First-principles data

Bi, (11-20) film, t ≈ 9 Å, outermost Bi atoms replaced with In; HSEsol; theoretical band gap Eg: 0.00 eV
AgBr3Cl3Cs2In (space group Fmm2); HSE06@PBE; theoretical band gap Eg: 1.56 eV
alpha-MoO3 (space group Pnma), sheet, 2-layer slab; GLLB-SC; theoretical band gap Eg: 3.26 eV; vs observed: bulk MoO3 (α, Pnma): band gap = 3.1 eV
monoclinic O2Zr (space group P2_1/c), (001) surface plane, film thickness 5.2 Å; HSE06@PBE; theoretical band gap Eg: 5.90 eV; vs observed: bulk O2Zr (P21/c): band gap = 5.5 eV
CNTi2 (space group R-3m), (10-10) surface plane, film thickness 4.3 Å; GGA-PBEsol; theoretical band gap Eg: 0.00 eV
Ru2TaTi (space group P4/mmm), (110) surface plane, film thickness 6.5 Å; LDA; theoretical band gap Eg: 0.00 eV
Ge2SSe (space group P2_1/m), sheet, 3-layer slab; rev-vdW-DF2; theoretical band gap Eg: 1.10 eV; vs observed: bulk Ge2SSe (alloy, Pnma): band gap = 1.38 eV (polarised absorption and photoreflectance)
GeO4Sn (space group Cmmm), (010) surface plane, film thickness 6.6 Å; GGA-PBEsol; theoretical band gap Eg: 1.36 eV